Si2CGe in Cmm2, orthorhombic, neutral V(C) (site 2 of 2), simulation box of 32 atoms | r2SCAN | density of states N(E) averaged over approximately E_F ± 0.4 eV 0.085 states/eV per atom
Ga4N3As in Pm, neutral Ga vacancy (site 2 of 4), 32-atom cell | r2SCAN | maximum displacement of a host atom from its unrelaxed position 0.603 angstrom
thallium lead telluride Tl4PbTe3 in I4/mcm, tetragonal, Sb(Te) (10-fold site), Sb doping level: 16.7% | optB88-vdW (remark: doubtful: the moment doesn't fit the electron count, so bands are partly filled on this k-mesh) | theoretical max. energy gap near E_F 0.234 eV | theoretical HOMO-LUMO gap 0.000 eV [measured: undoped Tl4PbTe3 (tetragonal, I4/mcm): band gap 0.19 eV (single crystal, ellipsometry / UV-vis diffuse reflectance)]
post-perovskite MgGeO3, Ru(Ge), 1/6 substitution | PBEsol | cell spin magnetic moment 2 μB